DFT results

SrAu2SnSe4 (strontium gold tin selenide) [I222] (pressure: 2 GPa) was studied in hybrid DFT (HSE06), where its theoretical smallest direct gap equals 1.321 eV.
Nb6Ni7 mu phase was studied in DFT (r2SCAN), where its volume equals 13.7 Å³/atom.
Y3TiCo8 intermetallic [R3m] (pressure: 2.5 GPa) was studied in DFT (PBEsol), where its volume equals 13.4 Å³/atom.
NbO [Pm-3m] (+6.75% shear strain between [001] and [110]) was studied in N12-SX, where its density of states within about 0.2 eV of the Fermi level equals 0.233 states/eV per atom.
Within MACE-MPA-0 (machine-learned potential), SrIr2O6 (strontium iridium oxide) [P-31m] (under uniaxial strain of +0.75% in the [0001] direction) is found to have a volume of 14.7 Å³/atom.
Ba3Bi2O7 (barium bismuth oxide) [I4/mmm] was studied in MACE-MPA-0 (machine-learned potential), where its elastic constant C44 equals 39.71 GPa, its Poisson's ratio (Hill average) equals 0.287, its longitudinal speed of sound in a polycrystal equals 4.713 km/s, its transverse speed of sound in a polycrystal equals 2.576 km/s and its elastic Debye temperature equals 324.0 K.
YPb3 intermetallic [Pm-3m] (in the unit cell of CaPb3) was studied in DFT (r2SCAN), where its mean distance to the nearest neighbour equals 3.480 Å and its mean distance from the Y site to its 12 nearest neighbours equals 3.480 Å.
Zn2CdSe3 [Cmc21] was studied in HSE06@PBE, where its theoretical band gap equals 1.96 eV.
Y2FeAu [P4/mmm] (-1.5% biaxial strain in the (001) plane) was studied in DFT (PBEsol), where its theoretical band gap equals 0.00 eV.
Within DFT (r2SCAN), TiMnFePt [Pmmm] (+1.2% uniaxial strain along [001]) (remark: doubtful) is found to have a magnetic moment of 1.23 μB/atom.
A sheet of TiSn3Se8 (-0.75% uniaxial strain in its plane, at right angles to a shortest lattice vector) was studied in MS0, where its electron affinity equals 5.68 eV.
Co2Ag2Cu3 [R3m] (at 9 GPa) was studied in PBEsol+DMFT, where its largest lasting moment of a d shell in the paramagnet equals 1.103 μB, its largest instantaneous moment of a d shell equals 1.690 μB and its mass enhancement of the quasiparticles equals 2.918.
AlB2N2Sb [P3m1] was studied in RPA@r2SCAN, where its formation energy equals -0.01 eV/atom.
In8AsP3Sb4 [C2] was studied in hybrid DFT (HSE06), where its theoretical band gap equals 0.59 eV.
TiTaFeCo intermetallic [F-43m] (biaxial ε_∥ = -1%, (001) plane) was studied in r2SCAN+SOC, where its magnetic moment equals 0.46 μB/atom.
Within evGW@r2SCAN, Sr2Zr3O8 (strontium zirconium oxide) [C2/m] is found to have a theoretical band gap of 6.68 eV.
Experiment gives LaWN3 (R3c) a band gap of 1.2 eV (powder). Within hybrid DFT (HSE06), LaWN3 [C2/m] is found to have a theoretical band gap of 0.84 eV.
TiNbRu2Co2 [Imm2] (+1.5% biaxial strain in the (010) plane) was studied in MACE-MPA-0 (machine-learned potential), where its volume equals 14.2 Å³/atom.
Experimentally, Sc2O3 (Ia-3) at ambient pressure has a volume of 11.92 Å³/atom (diffraction). Within DFT (PBEsol), B-type Sc2O3 [C2/m] (pressure: 6 GPa) is found to have a volume of 10.6 Å³/atom.
Within DD-r2SCANH, Ba3WO6 [Fm-3m] is found to have a theoretical smallest direct gap of 4.919 eV.
Within DFT (r2SCAN), TaRhCo2 intermetallic [P4/mmm] (biaxial ε_∥ = -3%, (100) plane) is found to have a lattice constant c of 3.561 Å, a density of 13.57 g/cm³, a mean distance to the nearest neighbour of 2.534 Å, a shortest distance from Co to its first shell of neighbours of 2.534 Å, a longest distance from Co to its first shell of neighbours of 2.629 Å and a strain normal to the (100) plane of 2.908 %.
Within HSE03, TaSiGe [P3112] ([0001] axis strained by -2.4%, remaining dimensions unchanged) is found to have a density of states within about 0.2 eV of the Fermi level of 0.287 states/eV per atom, an energy relative to the unstrained cell of 13.85 meV/atom and a uniaxial stress, positive in tension of -12.67 GPa.
Within hybrid DFT (HSE06), Sc4AsTeSeS [P2/m] (in the unit cell of Sc4SbTeSeS) is found to have a density of states within about 0.2 eV of the Fermi level of 0.395 states/eV per atom.
La2Ti2HfZrPt4 [C222] was studied in r2SCAN+SOC, where its density of states within about 0.2 eV of the Fermi level equals 0.762 states/eV per atom.
LiSc2Ni intermetallic [P4/mmm] was studied in BEEF-vdW, where its formation energy equals -0.19 eV/atom.
Within SCAN, KB2AsO6 [R-3] is found to have a theoretical band gap of 4.26 eV.
γ-Ge3N4 [Fd-3m] (biaxial ε_∥ = -0.8%, (110) plane) was studied in DFT (PBEsol), where its volume equals 9.8 Å³/atom.
In the lab, unstrained SiO2 (hexagonal, P3121) shows a band gap of 8.9 eV (direct). keatite (SiO2) (under uniaxial strain of -4.5% in the [110] direction) was studied in hybrid DFT (HSE06), where its theoretical band gap equals 7.51 eV.
antifluorite Mg2Ge [Fm-3m] (+2% uniaxial strain along [001]) was studied in SevenNet-0 (machine-learned potential), where its volume equals 22.2 Å³/atom.
Within MACE-MPA-0+D3(BJ) (machine-learned potential), InAl3N4 [Pm] (+2% biaxial strain in the (001) plane) is found to have a volume of 11.9 Å³/atom.
Ru2As2TeSe [P-1] was studied in PET-OMat-S (machine-learned potential), where its volume equals 19.3 Å³/atom.
Ca2HfSnPN3 [Pm] was studied in DFT (r2SCAN), where its density equals 5.940 g/cm³, its mean distance to the nearest neighbour equals 2.275 Å, its lattice constant a equals 6.316 Å, its lattice constant b equals 3.364 Å, its lattice constant c equals 6.335 Å and its β of the conventional cell equals 110.7 °.